Calculated properties

According to PBEsol, Mg3Zn3Se4Te2 in P3m1 has a volume of 26.2 Å³/atom.
Measurements on unstrained Li2CN2 (I4/mmm) find a volume of 11.78 Å³/atom (diffraction). According to PBEsol, Li2CN2 in I4/mmm (-0.5% biaxial strain in the (001) plane) has a volume of 11.6 Å³/atom.
According to r²SCAN, MgZn$_{5}$Se$_{4}$Te$_{2}$ in No. 157 has a volume of 25.2 Å³/atom.
Experiment gives C22H14N2 (P21/c) at ambient pressure a volume of 9.59 Å³/atom (293 K, diffraction). At the r2SCAN+D3(BJ) level, C$_{22}$H$_{14}$N$_{2}$ in No. 14 (at 6 GPa) shows a volume of 7.5 Å³/atom.
In the lab, Ca2In (Pnma) shows a volume of 32.53 Å³/atom (diffraction). According to PBEsol, Ca$_{2}$In in No. 62 has a volume of 30.8 Å³/atom.
At the PBEsol level, TiReFe$_{4}$ in No. 216 shows a volume of 11.7 Å³/atom.
According to r²SCAN, Mn$_{7}$In$_{2}$O$_{6}$ in No. 12 has a volume of 13.8 Å³/atom.
Measurements on unstrained CoPt3 (Pm-3m) find a volume of 14.06 Å³/atom (diffraction). At the AM05 level, L12-ordered CoPt$_{3}$ (+2% biaxial strain in the (110) plane) shows a volume of 14.3 Å³/atom.
At the HSE06 level, Pb$_{2}$Cr$_{3}$As$_{2}$O$_{2}$ in No. 119 (-3% biaxial strain in the (001) plane) (remark: doubtful: it relaxed to a cell whose proportions differ from the given one's by over 8%) shows a volume of 17.3 Å³/atom.
At the PBEsol level, AuCuSb in F-43m shows a volume of 20.1 Å³/atom.
According to PET-OMAD-S (machine-learned potential), Sc$_{4}$AsTe$_{3}$ in No. 65 has a volume of 23.2 Å³/atom.
According to MACE-MPA-0 (machine-learned potential), Mo2CuCo5 in Amm2 has a volume of 11.8 Å³/atom.
At the PET-OMAD-S (machine-learned potential) level, In4Sn4Bi3Sb in P-43m shows a volume of 32.0 Å³/atom.
According to r2SCAN+D3(BJ), C$_{10}$H$_{4}$Bi$_{2}$S$_{2}$ in No. 14 (+2% biaxial strain in the (001) plane) has a volume of 14.6 Å³/atom.
According to PBEsol, MnFe$_{9}$CoPt in No. 99 has a volume of 11.4 Å³/atom.
At the r²SCAN level, Sc$_{6}$Mn$_{3}$AlGa$_{2}$C$_{3}$ in No. 12 (-0.8% uniaxial strain along [100]) shows a volume of 15.1 Å³/atom.
According to r²SCAN, Mg$_{5}$Se$_{4}$Te in No. 139 has a volume of 21.7 Å³/atom.
At the MACE-MPA-0 (machine-learned potential) level, CuAg$_{7}$ in No. 225 (+2% biaxial strain in the (100) plane) shows a volume of 17.8 Å³/atom.
At the HSE06 level, Cd$_{3}$Hg$_{2}$ZnTe$_{6}$ in No. 156 (+2.4% biaxial strain in the (0001) plane) shows a volume of 35.4 Å³/atom.
At the rev-vdW-DF2 level, TiTa$_{2}$SnSe$_{8}$ in No. 10 shows a volume of 23.2 Å³/atom.
According to PBEsol, Mo3Ru4Ti in I4/mmm has a volume of 14.4 Å³/atom.
At the MACE-MPA-0 (machine-learned potential) level, Nb3Ru in P4/mmm shows a volume of 16.9 Å³/atom.
In experiments on Li2CdGeS4 (Pmn21), the volume is 21.10 Å³/atom (296 K, diffraction). According to HSE06, Li2CdGeS4 in I-42m has a volume of 21.2 Å³/atom.
At the r²SCAN level, In$_{2}$AsP in No. 44 shows a volume of 21.9 Å³/atom.